1. Al1 Ga7 Se5 Te3 (space group P3m1, No. 156), +1.5% biaxial (0001) strain at constant perpendicular cell length: HSE06+D3(BJ) computed min. direct gap 1.075 eV
2. silver cyanide (space group R3m, No. 160), +1% isotropic strain within the (11-20) plane: LDA (remark: doubtful: it relaxed to a cell whose proportions differ from the given one's by over 8%) computed min. direct gap 2.802 eV
3. Cl6 In1 Sc1 (space group C2, No. 5): HSE06+D3 computed min. direct gap 4.966 eV, G_H 6.37 GPa, polycrystalline Young's modulus (Hill) 16.47 GPa, Voigt-Reuss-Hill Poisson ratio ν_VRH 0.293
4. AgCuAl2Te4 (space group I-4): HSE06 computed min. direct gap 2.075 eV
5. BaGaBO4 (space group Pnma): B3LYP computed min. direct gap 5.820 eV
6. MgCd3SeTe3 (space group R3m): HSE06 computed min. direct gap 1.704 eV
7. Br3 Cl2 Ge1 I1 Na2 (space group Cm, No. 8): HSE06 computed min. direct gap 1.951 eV
8. C4H6Cl10Ge4 (space group P-1, No. 2): HSE06+D3 computed min. direct gap 5.407 eV
9. barium titanium selenide (space group P3m1, No. 156), +1.5% [0001]/[11-20] shear strain: PBE0 computed min. direct gap 1.984 eV; vs experimental value: unstrained BaTiSe3 (P31c): band gap = 0.2 eV (lowest absorption edge in polarised infrared transmission)
10. C4H10N2S4 (space group P21/c, No. 14): DD-RSH-CAM computed min. direct gap 2.844 eV
11. Ag2 Ba1 S1 Se3 Ti1 (space group Cm, No. 8): HSE06 computed min. direct gap 1.200 eV, median optical transition energy 4.721 eV
12. As1 In1 Se1 Zn1 (space group R3m, No. 160), +4.5% isotropic strain within the (0001) plane: HSE06 computed min. direct gap 0.893 eV, median optical transition energy 4.795 eV, ΔE vs. the undeformed cell 36.41 meV per atom, half-trace of the in-plane stress tensor (compression negative) 4.620 GPa
13. C11H15CuCl2N2O2 (space group P1, No. 1): LDA computed min. direct gap 0.589 eV
14. C7H7NO2Te4 (space group P21/c, No. 14): HSE06+D3 computed min. direct gap 1.538 eV, reciprocal of the direction-averaged inverse hole effective mass 1.267 m_e
15. table salt (space group R3m, No. 160), in the unit cell of AgCl: LDA computed min. direct gap 4.867 eV; vs experimental value: unstrained NaCl (Fm-3m): band gap = 9.1 eV
16. Be1 Cd6 S3 Te4 (space group R3m, No. 160), P = 2 GPa: HSE06 computed min. direct gap 0.993 eV
17. La1 P1 S1 (space group Pnma, No. 62), -1.5% [100] uniaxial strain: r2SCANh computed min. direct gap 1.407 eV
18. Cd2SbPO6 (space group Cmcm): HSE06 computed min. direct gap 4.012 eV, reciprocal of the direction-averaged inverse hole effective mass 3.909 m_e
19. H2 La1 Lu1 O2 S2 (space group Pm, No. 6): HSE06 computed min. direct gap 4.011 eV
20. Hf1 O12 Sr4 Zr3 (space group P4/mmm, No. 123), P = 2 GPa: r2SCAN computed min. direct gap 4.260 eV
21. xenon (space group P63/mmc, No. 194): DD-PBE0 computed min. direct gap 10.12 eV; vs experimental value: Xe (Fm-3m): optical gap = 8.36 eV (n=1 exciton in VUV absorption)
22. AgCd2InS4 (space group Cm): PBEsol+D3(BJ) computed min. direct gap 0.306 eV
23. ordered LaAs0.8P0.2 (space group R-3m, No. 166): r2SCAN (remark: doubtful: the gap is so narrow that the bands may be crossed or inverted) computed min. direct gap 0.388 eV
24. Hg2 Mg1 Te6 Zn3 (space group P3m1, No. 156), -3.6% isotropic strain within the (10-10) plane: HSE06 computed min. direct gap 1.113 eV, reciprocal of the direction-averaged inverse hole effective mass 0.260 m_e, ΔE vs. the undeformed cell 20.23 meV per atom, half-trace of the in-plane stress tensor (compression negative) -2.817 GPa
25. Co1 Si1 Ta1 (space group F-43m, No. 216): LDA computed min. direct gap 1.578 eV
26. ilmenite LN, +0.75% [1-100] uniaxial strain: GW (G0W0 from HSE06) computed min. direct gap 6.389 eV; vs experimental value: unstrained LiNbO3 (R3c): smallest direct gap = 3.9 eV (single crystal, 298 K, direct transition)
27. Zr2SOH2Br2 (space group Pm): HSE06+D3 computed min. direct gap 3.615 eV, median optical transition energy 7.090 eV
28. C6H6BIO2 (space group P-1, No. 2), P = 1.5 GPa: rVV10 computed min. direct gap 2.866 eV
29. Cl6 Cu2 In1 Tl1 (space group R-3, No. 148), -1.5% [11-20] uniaxial strain: WC computed min. direct gap 1.342 eV
30. Hf2 Pd1 S6 (space group P-1, No. 2): SCAN0 computed min. direct gap 2.559 eV
31. Li3BiO4 (space group I-43m), on the lattice of Li3NbO4: GW (G0W0 from r2SCAN) computed min. direct gap 3.868 eV, median optical transition energy 10.35 eV
32. Al2SeS (space group P-3m1): LDA computed min. direct gap 2.227 eV